compound & space group & case & method & remark & result & expt. \\
\hline
MgAgSe$_{2}$O$_{6}$ & C2/m & uniaxial [100] strain of +2.4% & SevenNet-l3i5 (machine-learned potential) & without LO-TO splitting & highest Γ-point phonon frequency 851 1/cm & - \\
Ca$_{2}$AuAg & P4/mmm & - & WC & - & electronic density of states near the Fermi level (within about 0.2 eV) 0.711 states/eV per atom; average band velocity magnitude at E$_{F}$ 6.086 10⁵ m/s & - \\
HgZn4S4Se & Imm2 & - & HSE06 & - & calculated minimum direct band gap 2.131 eV & - \\
Hf4AuN2S & P-6m2 & - & r2SCAN & - & volume 15.1 Å^3/atom & - \\
Cd$_{2}$SSe & R3m & -1.5% equibiaxial strain in (0001) & r2SCAN & - & volume 26.7 Å^3/atom & - \\
PtTe$_{2}$ & P$\bar{3}$m1 & -1.6% equibiaxial strain in (0001) & HSE06 & - & frequency of the lowest Γ-point optical mode (negative values denote imaginary frequencies) 126.1 1/cm & - \\
Pb$_{2}$Cd$_{2}$S$_{3}$Se & R$\bar{3}$m & - & LAK & doubtful: it includes the strain energy of another functional's geometry & E$_{form}$ -0.73 eV per atom & - \\
RbAlBr$_{3}$Cl$_{3}$ & P1 & - & r2SCAN+D3(BJ)-ATM & doubtful & hole effective mass (harmonic mean over directions) 6.553 m₀ & - \\
Sn4SiGe5 & R3m & at 1 GPa & r2SCAN & - & electronic density of states near the Fermi level (within about 0.2 eV) 0.071 states/eV per atom & - \\
MgCd3SeTe3 & P3m1 & -0.75% uniaxial strain along [11-20] & rMS-RPBEl & - & volume 34.0 Å^3/atom & - \\
monoclinic Y$_{2}$O$_{3}$ & - & +3.38% [100]/[010] shear strain & r2SCAN & - & calculated minimum direct band gap 4.767 eV & unstrained Y2O3 (cubic bixbyite, Ia-3): optical gap 5.71 eV (powder, diffuse reflectance) \\
CaAlSnGe$_{2}$ & Cm & - & HSE06 & - & calculated band gap E$_{g}$ 0.00 eV & - \\
Lu$_{5}$In & P4/mmm & - & HSE06 & - & E$_{form}$ -0.15 eV per atom & - \\
rhombohedral BaTiO$_{3}$ & - & uniaxial [11$\bar{2}$0] strain of +0.5% & PBEsol & - & frequency of the lowest Γ-point optical mode (negative values denote imaginary frequencies) 150.8 1/cm; direction-averaged lattice contribution to the thermal conductivity at 300 K 5.922 W/m·K; phonon thermal conductivity perpendicular to the c-axis at 300 K 5.987 W/m·K; κ$_{L}$ along the c axis at 300 K 5.792 W/m·K; average lattice thermal conductivity of the isotopically pure crystal at 300 K 5.944 W/m·K & unstrained BaTiO3 (P4mm): thermal conductivity 4.8 W/(m K) (250 K), thermal conductivity 5 W/(m K) (single crystal, in the basal plane, 300 K, steady state), thermal conductivity 2.6 W/(m K) (single crystal, along c, 295 K, frequency-domain thermoreflectance) \\
Al2In2P3As & P3m1 & - & HSE06 & - & volume 23.6 Å^3/atom & - \\
In3GaP4 & Amm2 & - & optB88-vdW & - & volume 26.3 Å^3/atom & - \\
SrCaSSe & R3m & - & PET-OMat-S+D3(BJ) (machine-learned potential) & - & E$_{form}$ -2.20 eV per atom & - \\
Sr$_{5}$AsP$_{7}$ & Cm & - & r2SCAN+D4 & - & electron band mass 0.44 m₀ & - \\
TiCo2Si & Fm-3m & - & r2SCAN & - & volume 11.7 Å^3/atom & - \\
NaTl2TaO4 & Cm & - & HSE06 & - & ⟨d$_{NN}$⟩ (Na site, 4-fold coordination) 2.332 Å & - \\
Hf$_{4}$ZnC$_{2}$S & P$\bar{6}$m2 & - & LDA & - & calculated band gap E$_{g}$ 0.00 eV & - \\
YZrIr2Al & I-4m2 & -2.4% uniaxial strain along [001] & mBEEF & - & electronic density of states near the Fermi level (within about 0.2 eV) 0.770 states/eV per atom; longitudinal stress in uniaxial tension (+) or compression (−) -3.568 GPa & - \\
MgTaPt2 & P4/mmm & - & PET-OMAD-S (machine-learned potential) & - & elastic constant C$_{44}$ 105.0 GPa; Hill-averaged Poisson ratio 0.288; longitudinal sound speed in the polycrystalline material 4.155 km/s; aggregate shear-wave velocity V$_{S}$ 2.266 km/s; elastic Debye temperature θ$_{D}$ 300.5 K & - \\
Ba2CdF6 & P-3m1 & on the lattice of Ba2MgF6 & r2SCAN & - & frequency of the lowest Γ-point optical mode (negative values denote imaginary frequencies) -90.06 1/cm; one-third of the trace of the high-frequency dielectric tensor 2.677; static refractive index n(0) averaged over directions 1.636; refractive index difference n$_{e}$ − n$_{o}$ 0.010 & - \\
MgTiTeO$_{6}$ & P312 & - & HSE06 & - & volume 11.2 Å^3/atom & - \\
Cd3HgTe4 & Pmm2 & - & LDA & - & volume 32.7 Å^3/atom & - \\
CoIrSb$_{2}$Te$_{2}$ & P2$_{1}$ & - & PBEsol & - & E$_{form}$ -0.33 eV per atom & - \\
VRu$_{2}$Zn & P4/mmm & - & r2SCAN & - & E$_{form}$ -0.30 eV per atom & - \\
Al$_{2}$CO & I$\bar{4}$2d & - & r2SCAN & without LO-TO splitting & highest Γ-point phonon frequency 830 1/cm & - \\
K$_{4}$SnGeSe$_{2}$Te$_{2}$ & Pm & - & r2SCAN & - & average distance from the Ge site to its first coordination shell 2.399 Å & - \\
In$_{5}$PAs$_{3}$Sb & Imm2 & - & r2SCAN & - & volume 29.2 Å^3/atom & - \\
Ta2AlCo5 & C222 & +2.4% uniaxial strain along [100], other dimensions held & OFR2 & - & electronic density of states near the Fermi level (within about 0.2 eV) 0.808 states/eV per atom; spin polarization near the Fermi level -38.78 %; highest spin magnetic moment among all atomic sites 1.258 Bohr magnetons & - \\